DFT results

beta-HgS, lattice parameters set to CdS values / PBE / G_VRH: 13.26 GPa / Young's modulus (Voigt–Reuss–Hill average): 37.16 GPa / C11: 71.55 GPa / C12: 58.47 GPa / C44: 21.20 GPa / polycrystalline Poisson's ratio ν (Hill average): 0.401; vs experimental value: unstrained HgS (cubic, F-43m): C11 81.3 GPa, C44 26.4 GPa; unstrained HgS (β, F-43m): C12 62.2 GPa (300 K)
Co2CuAl2 [#139] / revPBE (remark: doubtful: it includes the strain energy of another functional's geometry) / formation energy from the elements: -0.22 eV/atom
TiO2 [#225], lattice parameters set to ZrO2 values / RPBE / hole conductivity effective mass (directional harmonic mean): 0.569 mₑ; vs experimental value: unstrained TiO2 (anatase, I41/amd): hole mass 0.8 m_e (298 K)
Ba2FeMoSe6 [#87] / HSE06 (remark: doubtful) / net spin moment: 0.20 Bohr magnetons per atom
HfTiVN3 [#156], -1.6% biaxial strain parallel to (10-10) / r²SCAN / N(E) within ~0.2 eV of EF: 0.476 states/eV per atom / mean biaxial stress (tension positive): -9.314 GPa
TaWN2 [#8], +1.6% (001) biaxial strain, out-of-plane dimension fixed / PBEsol / N(E) within ~0.4 eV of EF: 0.427 states/eV per atom / E_strain: 11.20 meV per atom / mean biaxial stress (tension positive): 9.765 GPa
Fe [#225], antiferromagnetic order between adjacent (001) planes / r2SCAN+rVV10 / theoretical bandgap energy: 0.00 eV; vs experimental value: Fe (phase not stated): band gap 0 eV (a metal, no gap)
Li2CdPb [#225] / r²SCAN / cell volume per atom: 19.7 Å3/atom; vs experimental value: volume 18.71 Å³/atom (diffraction)
Ca2ScVO6 [#87], -2% biaxial strain parallel to (001) / LDA / electron effective mass m*: 0.95 mₑ
Cd5S4Te [#160], +1.5% strain along [0001], no Poisson relaxation / SevenNet-0 (machine-learned potential) / E_strain: 1.458 meV per atom / uniaxial stress σ (positive in tension): 1.097 GPa
Fe2Ta4S5Se5 [#8], spin-paired calculation / LDA (remark: doubtful: it includes the strain energy of another functional's geometry) / total energy with respect to the ferromagnetically initialised solution: -23.50 meV per Fe atom
Zn2SeTe [#156] / Stillinger-Weber (force field) / bulk modulus: 78 GPa